{"compound": "orthorhombic tridymite (silica)", "space_group": "C222_1", "system": "(110) surface, 4.4 Å thick layer", "measured": "bulk SiO2 (P42/mnm): optical gap = 8.75 eV (single crystal, 290 K, optical absorption threshold)", "method": "HSE06", "calculated direct band gap [eV]": 7.270}
{"compound": "AlGaN2", "space_group": "R-3m", "system": "(10-10) surface, 5.1 Å film", "method": "HSE03", "calculated direct band gap [eV]": 0.251}
{"compound": "Hg2P3Cl", "space_group": "C2/c", "method": "PBE", "calculated direct band gap [eV]": 1.676}
{"compound": "Sb2SSeTe", "space_group": "R3m", "system": "isolated sheet, 3-layer slab", "method": "HSE06@PBE", "calculated direct band gap [eV]": 0.615}
{"compound": "wurtzite tin carbide(10-10) surface", "system": "slab thickness 15.4 Å, H-passivated", "method": "HSE06", "calculated direct band gap [eV]": 2.463}
{"compound": "ordered Hf0.8Zr0.2Se2", "space_group": "C2/m", "system": "isolated sheet, 1 layer thick", "method": "LAK", "calculated direct band gap [eV]": 1.090}
{"compound": "Ba3GaN3(0001) surface", "space_group": "P6_3/m", "system": "11.4 Å thick layer", "method": "PBE0@PBE", "calculated direct band gap [eV]": 2.319}
{"compound": "BiSbSeTe2", "space_group": "C2/m", "system": "isolated sheet, 1 layer thick", "method": "PBE0@PBE", "calculated direct band gap [eV]": 2.045}
{"compound": "β-lithium antimonide(110) surface", "system": "4.6 Å thick layer", "measured": "Li3Sb (Fm-3m): smallest direct gap = 3.1 eV (film, optical)", "method": "HSEsol", "calculated direct band gap [eV]": 1.137}
{"compound": "MoO3-II", "space_group": "P21/m", "system": "sheet, 1 layer", "measured": "MoO3 (orthorhombic alpha-MoO3, Pnma): smallest direct gap = 3.2 eV (nanostructure, diffuse reflectance spectroscopy)", "method": "r2SCAN+rVV10", "calculated direct band gap [eV]": 3.113}
{"compound": "α-sodium disulfide(10-10) surface", "system": "4.4 Å thick layer", "method": "HSE06", "calculated direct band gap [eV]": 2.450}
{"compound": "Ga3AsSb2(100) surface", "space_group": "I-4m2", "system": "10.6 Å thick layer", "method": "SCAN", "calculated direct band gap [eV]": 0.493}
{"compound": "BiInSe3", "space_group": "R3m", "method": "PBE+D3(BJ)", "calculated direct band gap [eV]": 0.748}
{"compound": "ordered In0.5Ga0.5Se0.5Te0.5", "space_group": "R3m", "system": "isolated sheet, 2-layer slab", "method": "HSE06@PBE", "calculated direct band gap [eV]": 1.747}
{"compound": "HfO2", "space_group": "Pbca", "system": "(001) surface, 5.1 Å film", "measured": "bulk HfO2 (monoclinic, P21/c): smallest direct gap = 5.61 eV (powder, 300 K, diffuse reflectance)", "method": "PBE", "calculated direct band gap [eV]": 2.894}
{"compound": "rutile germania(100) surface", "system": "8.9 Å thick layer", "measured": "bulk GeO2 (rutile, P42/mnm): band gap = 4.68 eV", "method": "revPBE+D3(BJ)", "calculated direct band gap [eV]": 2.250}
{"compound": "ordered SnS1.75Se0.25", "space_group": "Cm", "system": "isolated sheet, 2-layer slab", "method": "PBE+D3", "calculated direct band gap [eV]": 1.099}
{"compound": "B1 strontium selenide(110) surface", "system": "6.6 Å thick layer", "measured": "bulk SrSe (NaCl structure, Fm-3m): smallest direct gap = 4.47 eV (2 K, at X)", "method": "r2SCAN", "calculated direct band gap [eV]": 1.553}
{"compound": "B1 magnesium oxide(001) surface", "system": "8.5 Å thick layer", "measured": "bulk MgO (Fm-3m): band gap = 7.7 eV (approximate)", "method": "HSE06@PBE", "calculated direct band gap [eV]": 5.077}
{"compound": "aluminum arsenide (AlAs)", "system": "(110) surface slab, ~14 Å thick", "method": "HSE06@PBE", "calculated direct band gap [eV]": 2.066}
{"compound": "In3PAsSb(010) surface", "space_group": "Imm2", "system": "10.9 Å thick layer", "method": "HSE06", "calculated direct band gap [eV]": 1.191}
{"compound": "Hf2CoCuGe2", "space_group": "R3m", "method": "PBE", "calculated direct band gap [eV]": 0.975}
{"compound": "orthorhombic magnesium silicon nitride(100) surface", "space_group": "Pna2_1", "system": "10.6 Å thick layer", "measured": "MgSiN2 (Pna21): smallest direct gap = 6.35 eV (film, optical transmittance)", "method": "LDA", "calculated direct band gap [eV]": 2.238}
{"compound": "Al2CS", "space_group": "R3m", "method": "HSE06@PBE", "calculated direct band gap [eV]": 2.792}
{"compound": "indium arsenide (InAs)", "system": "(110) surface slab, about 11 Å thick, with antimony in place of the outermost arsenic", "method": "PBE0@PBE", "calculated direct band gap [eV]": 1.552}
{"compound": "caesium oxide (Cs2O)", "space_group": "R-3m", "measured": "smallest direct gap = 2.2 eV (powder, 4.2 K, optical absorption)", "method": "r2SCAN", "calculated direct band gap [eV]": 1.272}
{"compound": "ordered Mg0.25Zn0.75O(11-20) surface", "space_group": "R3m", "system": "6.4 Å thick layer", "measured": "Mg0.25Zn0.75O (alloy, wurtzite, P63mc): band gap = 3.8 eV (film, 300 K, optical absorption)", "method": "PBE", "calculated direct band gap [eV]": 1.701}
{"compound": "BiSbTe3", "space_group": "Cm", "system": "isolated sheet, 2-layer slab", "method": "PBE+D3(BJ)", "calculated direct band gap [eV]": 0.500}
{"compound": "rock-salt lithium chloride(001) surface", "space_group": "Fm-3m", "system": "10.1 Å thick layer", "measured": "bulk LiCl (rock salt, Fm-3m): band gap = 9.4 eV (mostly low-temperature values)", "method": "HSEsol", "calculated direct band gap [eV]": 7.139}
{"compound": "zinc-blende AlP", "space_group": "F-43m", "system": "(110) surface, 9.7 Å film", "measured": "bulk AlP (cubic, F-43m): smallest direct gap = 3.6 eV (4.2 K, at Γ point)", "method": "HSE06@PBE", "calculated direct band gap [eV]": 2.025}
{"compound": "InGaO3", "space_group": "R-3", "measured": "InGaO3 (β-Ga2O3 type, C2/m): band gap = 3.3 eV (approximate)", "method": "vdW-DF-C09", "calculated direct band gap [eV]": 1.817}
{"compound": "MgZn4S5", "space_group": "Imm2", "method": "r2SCAN", "calculated direct band gap [eV]": 2.901}